Calculated properties

We ran PBEsol on monoclinic Ag2ZnSnSTe3 [Cm] and found that its energy of formation is -0.19 eV per atom.
We ran B1WC on delafossite AgAlO2 [R-3m] and found that its calculated band gap is 2.88 eV. In the lab, AgAlO2 (R-3m) shows an optical gap of 3.6 eV (powder, diffuse reflectance).
We ran PBEsol on ZnCdAl2As2O2 [P21] and found that its energy of formation is -0.95 eV per atom.
When double perovskite Ba2LuSbO6 is calculated with PBEsol, the energy of formation is -2.77 eV per atom.
When orthorhombic Ti3MoSi2 [Fmm2] (+2% uniaxial deformation along [010]) is calculated with r²SCAN (remark: without LO-TO splitting), the top optical phonon is 463 cm⁻¹.
When tetragonal SnSiO4 [I-4] (at a pressure of 2.5 GPa) is calculated with rigid-ion Morse (force field), the volume is 19.1 Å³ per atom.
When monoclinic BiSb3In4O12 [Pm] is calculated with r²SCAN, the volume is 13.5 Å³ per atom.
When rhombohedral HgMg2S2Se [R3m] is calculated with PBEsol, the mean electron mass is 0.11 electron masses.
We ran PET-OMAD-S (machine-learned potential) on RbBaSb [F-43m] and found that its longitudinal speed of sound in a polycrystal is 2.654 km/s, its transverse speed of sound in a polycrystal is 1.226 km/s and its elastic Debye temperature is 113.6 K.
When NiAs-type PtSn [P63/mmc] is calculated with OFR2, the volume is 20.1 Å³ per atom. As measured, it has a volume of 19.81 Å³/atom (diffraction).
When zinc-blende GaAs [F-43m] (+1.5% [110]/[001] shear strain) is calculated with GFN1-xTB (tight binding), the lowest optical phonon at the zone centre (negative if imaginary) is 210.0 cm⁻¹.
When orthorhombic KSnH [Ama2] ((001) in-plane biaxial strain of -2%) is calculated with LDA, the volume is 24.5 Å³ per atom.
We ran optB88-vdW on monoclinic Cu2HgSiS4 [Pc] (+1.5% [001]/[010] shear strain) and found that its calculated band gap is 0.68 eV.
When Fe6InSi [P4/mmm] is calculated with r²SCAN (remark: doubtful: it relaxed to a cell whose proportions differ from the given one's by over 8%), the density of states within about 0.2 eV of the Fermi level is 0.506 states/eV per atom, the spin polarisation near the Fermi level is -34.24 %, the shear modulus (Hill average) is 51.68 GPa, the Young's modulus (Hill average) is 139.7 GPa, the elastic constant C11 is 200.1 GPa and the elastic constant C12 is 145.7 GPa.
When monoclinic Li4Sr3SnSiN6 [Cm] is calculated with HSE06, the calculated smallest direct gap is 3.350 eV.
We ran PET-OMat-S (machine-learned potential) on tetragonal La2RuPd [P4/mmm] and found that its shear modulus (Hill average) is 18.11 GPa, its Young's modulus (Hill average) is 50.42 GPa, its elastic constant C11 is 132.6 GPa, its elastic constant C12 is 46.78 GPa, its elastic constant C13 is 54.06 GPa and its elastic constant C33 is 125.6 GPa.